In5GaAs2Sb4 (Pm), +1% uniaxial strain along [010] by PBEsol => density of states within about 0.4 eV of the Fermi level 0.473 states/eV per atom, energy relative to the unstrained cell 0.540 meV/atom, uniaxial stress, positive in tension 0.667 GPa
C6H5FN2 (P-1), at 4 GPa by LDA (remark: doubtful) => mean electron effective mass 4.70 electron masses
IrPbTe4 (P2/m) by rVV10 (remark: without LO-TO splitting) => highest zone-center phonon frequency 150 cm⁻¹
magnesium hafnate (MgHfO3) (P4mm) by vdW-DF2 (remark: doubtful: it relaxed to a cell whose proportions differ from the given one's by over 8%) => mean electron effective mass 0.42 electron masses
Li2PbSnS2Se2 (P-421m) by PBE0 => calculated band gap 3.3 eV
Sc2Rh4TlAl (P4/mmm) by HSE06 => lowest optical phonon at the zone centre (negative if imaginary) 111.9 cm⁻¹
Bi2STe2 (Cm) by LDA => volume 29 Å³ per atom [experiment: Bi2STe2 (R-3m): volume = 32.29 Å³/atom (diffraction)]
L12 PdCu3, uniaxially strained by -2% along [001] by r²SCAN => density 9.955 g/cm³, mean distance to the nearest neighbour 2.585 Å, shortest distance from Pd to its first shell of neighbours 2.585 Å, longest distance from Pd to its first shell of neighbours 2.622 Å, mean transverse strain 0.844 %